DFT results

r2SCAN+rVV10 gives TlNdTe2 [R-3m] a mean atomic volume of 36.1 Å³ per atom.

r2SCAN gives KAlTiO4 [I-4] a mean atomic volume of 17.3 Å³ per atom.

r2SCAN+rVV10 predicts that BiAsTeS2 [R3m] has a mean atomic volume of 25.7 Å³ per atom.

r2SCAN+rVV10 predicts that K3SbTe4 [I-43m, No. 217] has a mean atomic volume of 37.5 Å³ per atom.

PBE gives Ru2VHf [P4/mmm, No. 123] a mean atomic volume of 15.4 Å³ per atom.

r2SCAN+rVV10 gives Na2AgBi [P4/mmm] a mean atomic volume of 24.6 Å³ per atom.

PBEsol predicts that Pb2K2S3 [I213, No. 199] has a mean atomic volume of 30.4 Å³ per atom.

HSE06 predicts that In(CN2)F [Pmmm] has a mean atomic volume of 15.1 Å³ per atom.

r2SCAN+D3 gives antimony tribromide [P31c, No. 159] a mean atomic volume of 36.0 Å³ per atom. Experiment gives SbBr3 (P212121) a volume of 34.39 Å³/atom (diffraction).

r2SCAN gives PbAuCaLi [F-43m, No. 216] a mean atomic volume of 21.6 Å³ per atom.

r2SCAN gives DyIrSi2 [Cmcm] a mean atomic volume of 17.8 Å³ per atom.

r2SCAN gives lanthanum disilicide [P6/mmm, No. 191] a mean atomic volume of 21.7 Å³ per atom.

r2SCAN predicts that YMg [Fd-3m] has a mean atomic volume of 28.0 Å³ per atom. In experiments on YMg (Pm-3m), the volume is 27.37 Å³/atom (diffraction).

HSE06 predicts that double perovskite MoZnBa2O6 has a mean atomic volume of 13.3 Å³ per atom.

r2SCAN+rVV10 predicts that KPbBr3 [R-3] has a mean atomic volume of 37.8 Å³ per atom.

r2SCAN gives Pb4Mo3Y2 [Immm, No. 71] a mean atomic volume of 24.4 Å³ per atom.

r2SCAN+rVV10 gives tetragonal CsAuBr3 perovskite [I4/mmm] a mean atomic volume of 33.2 Å³ per atom.

r2SCAN predicts that NaAlSe2 [I-42d] has a mean atomic volume of 26.2 Å³ per atom. As measured, NaAlSe2 (C2/c) has a volume of 24.88 Å³/atom (diffraction).

r2SCAN gives InPd5Ge [I4mm, No. 107] a mean atomic volume of 16.2 Å³ per atom.

r2SCAN predicts that ZrCuCsTe3 [Cmcm, No. 63] has a mean atomic volume of 33.0 Å³ per atom.

r2SCAN+rVV10 gives Hg2K [P6/mmm, No. 191] a mean atomic volume of 28.7 Å³ per atom. In the lab, Hg2K (Imma) shows a volume of 30.55 Å³/atom (diffraction).

r2SCAN gives Ni3Si6As2P7 [Imm2, No. 44] a mean atomic volume of 17.7 Å³ per atom.

r2SCAN+rVV10 predicts that ordered CsI2.5Br0.5 [Cm, No. 8] has a mean atomic volume of 45.8 Å³ per atom.

r2SCAN gives Be2Ni5H2 [I-4m2, No. 119] a mean atomic volume of 8.0 Å³ per atom.